Calculated properties

| Formula | Space group | Case | Method | Remark | Result | expt. |
|---|---|---|---|---|---|---|
| Ba$_{3}$Mn$_{2}$O$_{6}$ | R$\bar{3}$c | - | PBE+U | - | computed lowest unoccupied minus highest occupied band energy on the Brillouin-zone sampling grid (can exceed the band gap, 0 if smaller than 0.1 eV) 1.58 eV | - |
| Cr$_{9}$Ga$_{2}$Bi | Pmmm | - | DFT-PBE | - | mean atomic volume 13.0 A^3/atom | - |
| MnI$_{2}$ | C2/m | - | rev-vdW-DF2 | - | hole eff. mass (directional harmonic avg.) 0.653 m_0; max. atomic spin moment m$_{s}$ 4.295 Bohr magnetons | MnI2 (trigonal, P-3m1): ordered moment 4.6 μB (for Mn, 1.3 K) |
| ordered NiGe$_{0.125}$Si$_{0.875}$ | Pm | +3.6% uniaxial strain along [001] | GFN1-xTB (tight binding) | doubtful: it relaxed to a cell whose proportions differ from the given one's by over 8% | mean atomic volume 14.0 A^3/atom | - |
| K$_{2}$TeOF$_{4}$ | Cmcm | - | PET-OMat-S (machine-learned potential) | - | mean atomic volume 19.4 A^3/atom | volume 17.95 Å³/atom (diffraction) |
| hexagonal FeTe | P63/mmc | started as Pnma | DFT (LDA) | - | mean density of states in a window of roughly ±0.4 eV centred on E$_{F}$ 0.992 states/eV per atom; spin polarization near E$_{F}$ -20.53 %; max. atomic spin moment m$_{s}$ 1.291 Bohr magnetons | FeTe (P4/nmm): ordered moment 2.3 μB (for Fe, approximate) |
| RhCo$_{3}$Ni$_{4}$Al$_{8}$ | P4/mmm | -1.2% uniaxial strain along [001] | DFT (LDA) | - | lattice constant a 2.845 Å; lattice parameter c 22.50 Å; ρ$_{calc}$ 6.660 g/cm³; average nearest-neighbor distance 2.445 Å; shortest bond length from Ni to its first coordination sphere 2.448 Å; distance from Ni to its farthest first-shell neighbor 2.845 Å | - |
| TaNbCN | Pmm2 | -1.2% biaxial strain in the (010) plane | PET-OMat-S (machine-learned potential) | - | E(ε) − E(0) 7.197 meV atom⁻¹; mean in-plane stress σ$_{∥}$ (positive = tensile) -8.634 GPa | - |
| dhcp Al | P63/mmc | at 3 GPa | DFT (r2SCAN) | - | mean density of states in a window of roughly ±0.2 eV centred on E$_{F}$ 0.355 states/eV per atom; Fermi velocity averaged over the Fermi surface 13.60 10⁵ m/s | - |
| tetragonal PbTiO3 | P4mm | - | hybrid DFT (HSE06) | - | computed smallest direct gap 3.522 eV | - |
| cubic perovskite SrZrO$_{3}$ | - | - | TPSS | - | mean atomic volume 14.4 A^3/atom | SrZrO3 (Pnma): volume 13.79 Å³/atom (diffraction) |
| BaSrNb$_{2}$O$_{6}$ | R$\bar{3}$m | on the lattice of BaSrTi2O6 | DFT-PBE | - | mean density of states in a window of roughly ±0.2 eV centred on E$_{F}$ 0.214 states/eV per atom | - |